First-principles data

TPSS predicts that BaInO₃ (Pm-3m) has a mean atomic volume of 15.3 Å3/atom.
r²SCAN predicts that HfRu₂As₂ (I4/mmm) has a mean atomic volume of 16.3 Å3/atom.
HSE predicts that AlPdAu6 (I4/mmm) has a mean atomic volume of 16.8 Å3/atom.
PET-OMat-S (machine-learned potential) gives AgCuTl₂Se₄ (I-42m) a mean atomic volume of 28.3 Å3/atom.
As measured, Ta2O5 (Pmmm) has a volume of 12.73 Å³/atom (diffraction). vdW-DF2 predicts that Ta2O5 (Cmmm) has a mean atomic volume of 14.5 Å3/atom.
PET-OMat-S (machine-learned potential) gives MgZn₃STe₃ (Amm2) a mean atomic volume of 28.3 Å3/atom.
LDA predicts that BaSrScSbO₆ (F-43m) has a mean atomic volume of 13.1 Å3/atom.
GGA-PBEsol predicts that Ag3Ga (Pm-3m) has a mean atomic volume of 16.4 Å3/atom.
In the lab, VRu (Pm-3m) shows a volume of 13.50 Å³/atom (diffraction). HSE predicts that B2 VRu has a mean atomic volume of 13.1 Å3/atom.
LDA predicts that SiTe₂ (I-42d) (uniaxially strained by -0.8% along [001]) (remark: doubtful: it relaxed to a cell whose proportions differ from the given one's by over 8%) has a mean atomic volume of 30.5 Å3/atom.
GGA-PBEsol predicts that NbH (Cccm) has a mean atomic volume of 10.1 Å3/atom.
GGA-PBEsol gives TiNb₂MoN₄ (Pmm2) a mean atomic volume of 10.0 Å3/atom.
HISS predicts that ZrVRu₂ (Fm-3m) has a mean atomic volume of 15.0 Å3/atom.
MACE-MPA-0 (machine-learned potential) predicts that LuAlO3 (R-3c) has a mean atomic volume of 10.0 Å3/atom.
Experiment gives unstrained WN2 (R-3m) a volume of 13.18 Å³/atom (diffraction). r²SCAN gives WN2 (P-6m2) (+1.2% biaxial strain in the (10-10) plane) a mean atomic volume of 9.7 Å3/atom.
MACE-MPA-0 (machine-learned potential) gives GaScInN₃ (P2/m) a mean atomic volume of 11.5 Å3/atom.
Experiment gives SnO2 (P42/mnm) a volume of 11.91 Å³/atom (diffraction). HSE gives cubic SnO₂ (Pa-3) a mean atomic volume of 11.0 Å3/atom.
When AuGa (Pnma) is measured, the volume is 17.14 Å³/atom (diffraction). LAK gives AuGa (P-6m2) a mean atomic volume of 20.5 Å3/atom.
LDA predicts that RbMgSb (P4/nmm) has a mean atomic volume of 31.8 Å3/atom.
PET-OMat-S+D3(BJ) (machine-learned potential) gives CH₄ (I-43m) a mean atomic volume of 9.4 Å3/atom.
r2SCAN+D3(BJ) predicts that Hf₂ZrSe₂Te₄ (P3m1) (uniaxially strained by +0.8% along [11-20]) has a mean atomic volume of 29.2 Å3/atom.
r2SCAN+rVV10 gives WF₃ (C2/m) (+0.8% (001) biaxial strain) a mean atomic volume of 11.7 Å3/atom.
r²SCAN predicts that Ga₃AlP₂As₂ (R3m) has a mean atomic volume of 21.5 Å3/atom.
rev-vdW-DF2 gives ScBi₂O₄Br (P4/mmm) a mean atomic volume of 16.5 Å3/atom.
r²SCAN predicts that In₂Se (Cmcm) has a mean atomic volume of 26.8 Å3/atom.
Experimentally, MgS (Fm-3m) has a volume of 17.61 Å³/atom (diffraction). MACE-MPA-0+D3(BJ) (machine-learned potential) gives MgS (P4/nmm) (remark: doubtful: it relaxed to a cell whose proportions differ from the given one's by over 8%) a mean atomic volume of 18.6 Å3/atom.
optPBE-vdW predicts that Ca₂NiAuIn₄ (Amm2) has a mean atomic volume of 23.4 Å3/atom.
TM gives Au₂Ag₈InSb (C2/m) a mean atomic volume of 17.7 Å3/atom.
revTPSS predicts that MgYAu2Zn2 (P-3m1) has a mean atomic volume of 18.4 Å3/atom.
HSEsol predicts that AgHg₂GaTe₄ (I-42m) (-1.2% (001) biaxial strain) has a mean atomic volume of 31.5 Å3/atom.
TM gives Hf3ZrC4 (P-6m2) a mean atomic volume of 12.4 Å3/atom.
In the lab, unstrained TiRu (Pm-3m) shows a volume of 14.47 Å³/atom (diffraction). r²SCAN gives B2 TiRu (Pm-3m) (-3% uniaxial strain along [111]) a mean atomic volume of 14.3 Å3/atom.